Computed values

InSn2N (R-3m)
functional: PBEsol
cell volume per atom: 20 Å^3/atom

Ti4SiC2S (P-6m2)
functional: PET-OMat-S (machine-learned potential)
cell volume per atom: 13 Å^3/atom

FeRuBaO6 (P312)
functional: r²SCAN
remark: doubtful
cell volume per atom: 14 Å^3/atom

Ta2Se (P4/nmm), -1.6% uniaxial strain along [110]
functional: rVV10
cell volume per atom: 20 Å^3/atom
experiment: unstrained Ta2Se (P4/nmm): volume = 18.67 Å³/atom (diffraction)

CoLaBaSe4 (I4mm)
functional: mBEEF
cell volume per atom: 26 Å^3/atom

Mg2Li2RbCsO4 (Cm)
functional: MACE-MPA-0+D3(BJ) (machine-learned potential)
cell volume per atom: 15 Å^3/atom

Zn5STe4 (I-4)
functional: Stillinger-Weber (force field)
cell volume per atom: 27 Å^3/atom

InAsS4 (I-4)
functional: PBEsol
cell volume per atom: 25 Å^3/atom

In5NP4 (R3m)
functional: GFN1-xTB (tight binding)
cell volume per atom: 25 Å^3/atom

PtAg (P-6m2)
functional: PET-OMAD-S (machine-learned potential)
cell volume per atom: 16 Å^3/atom

PbMgCs2SeS3 (Cm)
functional: r²SCAN
cell volume per atom: 32 Å^3/atom

TiNbWAl (P4mm)
functional: PBEsol
cell volume per atom: 16 Å^3/atom

BiMgK (P4/nmm), under an applied pressure of 2 GPa
functional: LDA
cell volume per atom: 30 Å^3/atom

AuNb2C (R-3m), +1.5% isotropic strain within the (10-10) plane
functional: HSE06
cell volume per atom: 15 Å^3/atom

PbSn2Ta9 (C2/m), -3.6% isotropic strain within the (100) plane
functional: SCAN+rVV10
cell volume per atom: 18 Å^3/atom

BiAgOTe (P4/nmm)
functional: MACE-MPA-0 (machine-learned potential)
cell volume per atom: 22 Å^3/atom

Mg3BeTe4 (P-43m)
functional: BEEF-vdW
cell volume per atom: 32 Å^3/atom

CsCl-type InRh (Pm-3m), +0.8% isotropic strain within the (110) plane
functional: PBEsol
cell volume per atom: 16 Å^3/atom
experiment: unstrained InRh (Pm-3m): volume = 16.32 Å³/atom (diffraction)

In2NiZr6 (P-62m)
functional: PBEsol
cell volume per atom: 21 Å^3/atom

Zn3CdS3Te (P3m1)
functional: r²SCAN
cell volume per atom: 23 Å^3/atom

NiNbGe (I4/mmm)
functional: optB86b-vdW
cell volume per atom: 14 Å^3/atom

RbGaCl3 (C2/m)
functional: PBEsol
cell volume per atom: 32 Å^3/atom

AlScN2 (P-4m2), +2% isotropic strain within the (110) plane
functional: PBEsol
cell volume per atom: 12 Å^3/atom

RbCl2 (I4/mmm)
functional: r²SCAN
cell volume per atom: 35 Å^3/atom

Mg3Hf2TiIr3Ga3 (Imm2), +2.4% biaxial strain in the (001) plane
functional: vdW-DF2
cell volume per atom: 17 Å^3/atom

YNaSeTe (R3m)
functional: revPBE0
cell volume per atom: 29 Å^3/atom

Ga2At3 (I41/amd), -1.5% biaxial strain in the (110) plane
functional: LDA
cell volume per atom: 34 Å^3/atom

Rh6VW (P-6m2)
functional: r2SCAN+SOC
cell volume per atom: 14 Å^3/atom

Ga2LaMg (P4/mmm)
functional: rev-vdW-DF2
cell volume per atom: 23 Å^3/atom

Ga3NSb2 (Cm)
functional: PBEsol
cell volume per atom: 21 Å^3/atom

L10 manganese aluminum
functional: LDA
remark: doubtful: it relaxed to a cell whose proportions differ from the given one's by over 8%
cell volume per atom: 12 Å^3/atom

Ga2AlInPSb3 (Cm)
functional: HSE06
cell volume per atom: 28 Å^3/atom